DFT results

We ran HSE06 on ordered In0.8Al0.2P0.8As0.2 in Imm2 ((010) in-plane biaxial strain of +3%) and found that its computed band-gap energy is 1.13 eV.

We ran LDA (VWN) on Ta2Si in I4/mcm (+1.2% uniaxial deformation along [100]) and found that its computed band-gap energy is 0.00 eV. Measurements on unstrained Ta2Si (I4/mcm) find a band gap of 0 eV (metallic, no gap).

We ran AM05 on Cu4Cd in I4/m and found that its computed band-gap energy is 0.00 eV.

We ran PBEsol on ZnLiRbS2 in I-4m2 and found that its computed band-gap energy is 2.55 eV.

When PdTiHf in P4/nmm is calculated with r2SCAN+SOC, the computed band-gap energy is 0.00 eV.

When rhombohedral AlLaO3 in R-3c is calculated with PBEsol, the computed band-gap energy is 3.95 eV. In experiments on AlLaO3 (R-3c), the band gap is 5.6 eV (perovskite).

We ran HISS on PdMn2V3 in P4/mmm and found that its computed band-gap energy is 0.00 eV.

We ran HSE06 on 3R-ScCuO2 and found that its computed band-gap energy is 3.63 eV. In experiments on it, the optical gap is 3.88 eV (3-layer polytype, powder, UV-vis absorption spectra).

When tetragonal NbLaO4 (+3% uniaxial deformation along [001]) is calculated with evGW0@PBEsol, the computed band-gap energy is 6.68 eV. As measured, NbLaO4 (C2/c) has an optical gap of 4.35 eV (from a fit that allows for excitons, at an unstated temperature, by diffuse reflectance, on a powder).

When Al4YSr in F-43m ((110) in-plane biaxial strain of +1%) is calculated with HSE12s+SOC, the computed band-gap energy is 0.00 eV.

We ran HSE06 on layered MoLiO2 in R-3m (under 6 GPa) and found that its computed band-gap energy is 0.00 eV.

We ran rVV10 on Pt5Ta in Cmmm (under 8 GPa) and found that its computed band-gap energy is 0.00 eV.

When TiSn2 in I4/mmm is calculated with LDA, the computed band-gap energy is 0.00 eV.

When Al3NAs2 in P3m1 is calculated with SG4, the computed band-gap energy is 0.00 eV.

We ran HSE06 on MgSe2 in R-3m ((0001) in-plane biaxial strain of +3.6%) and found that its computed band-gap energy is 0.97 eV.

We ran LDA on Ca4Sn2SeO7 in Pm and found that its computed band-gap energy is 0.29 eV.